orthorhombic SnO in P2$_{1}$2$_{1}$2$_{1}$, no. 19 by sX-LDA -> calculated E$_{g}$^dir 1.162 eV; vs experimental value: SnO (P4/nmm): smallest direct gap = 2.27 eV
monoclinic HgPH$_{3}$ in P2$_{1}$/m, no. 11, two-dimensional crystal, 3-layer by HISS+SOC -> calculated E$_{g}$^dir 3.017 eV
orthorhombic In$_{2}$SnO$_{5}$(001) surface in Cmcm, no. 63, thickness t = 15.7 Å by r²SCAN -> calculated E$_{g}$^dir 1.901 eV
chalcopyrite CuBSe$_{2}$(110) surface, thickness t = 9.3 Å by HSE -> calculated E$_{g}$^dir 2.256 eV
orthorhombic MgPb$_{4}$S$_{4}$Se in Imm2, no. 44 by mBEEF -> calculated E$_{g}$^dir 1.152 eV
cubic Cs$_{2}$SeCl$_{6}$(110) surface in Fm$\bar{3}$m, no. 225, thickness t = 14.5 Å by HSE -> calculated E$_{g}$^dir 3.622 eV
Ag2AlBSe4 in I-4, (100) surface, 14.4 Å film by HSE03 -> calculated E$_{g}$^dir 1.496 eV
monoclinic CaBiS$_{2}$Br(110) surface in C2/m, no. 12, thickness t = 7.7 Å by r²SCAN -> calculated E$_{g}$^dir 2.595 eV
LaTaN2O in Pbcm, (010) surface, 8.4 Å film by TM -> calculated E$_{g}$^dir 1.973 eV; vs experimental value: bulk LaTaN2O (alloy, Imma): band gap = 2.0 eV (optical measurement)
orthorhombic Pb$_{2}$O$_{3}$(001) surface in Pnma, no. 62, thickness t = 5.9 Å by HSE -> calculated E$_{g}$^dir 2.499 eV
monoclinic Sr$_{2}$SnS$_{3}$(001) surface in C2/c, no. 15, thickness t = 7.9 Å by HSEsol -> calculated E$_{g}$^dir 2.706 eV
orthorhombic CdS(010) surface in Pmmn, no. 59, thickness t = 6.4 Å by LDA -> calculated E$_{g}$^dir 1.575 eV; vs experimental value: bulk CdS (greenockite, P63mc): band gap = 2.4 eV